When In$_2$Se$_2$S in Cc is calculated with GGA-PBEsol, the volumetric mass density is 5.01 g/cm3.

When K$_4$HgP$_2$ in R$\bar{3}$m is calculated with r2SCAN+rVV10 (remark: without LO-TO splitting), the highest phonon wavenumber at q = 0 (without LO–TO splitting) is 335 cm^-1. Measurements on it find a highest zone-centre phonon of 341 cm⁻¹ (powder, far-infrared absorption).

When SrMg$_2$Au in Cmcm is calculated with r²SCAN, the width of the photon-energy interval showing hyperbolic behaviour is 0.00 eV, the C*$_{ab}$ is 10, the CIELAB lightness is 80, the a* value is 5, the colour coordinate b* is -9 and the lowest principal plasma energy is 3.70 eV.

When YScIr in Pnma is calculated with r²SCAN, the magnetic moment is 0.00 μ_B/atom.

We ran r²SCAN on MgZn$_5$O$_6$ in P31m and found that its volumetric mass density is 5.24 g/cm3, its ΔE vs. competing phases is 16 meV per atom and its E$_{coh}$ per atom is 4.02 eV atom⁻¹.

We ran r2SCAN+rVV10 on TlPbI$_3$ in Cmcm and found that its minimum optical vibrational frequency is 14 cm^-1 and its maximum vibrational wavenumber is 119 cm^-1.

When RbCl$_3$ in P6$_3$/mmc is calculated with r2SCAN+rVV10, the volumetric mass density is 2.84 g/cm3, the ΔE vs. competing phases is 92 meV per atom and the E$_{coh}$ per atom is 2.40 eV atom⁻¹.

We ran GGA-PBEsol on Zr$_4$C$_3$Se in R$\bar{3}$m and found that its magnetic moment is 0.00 μ_B/atom.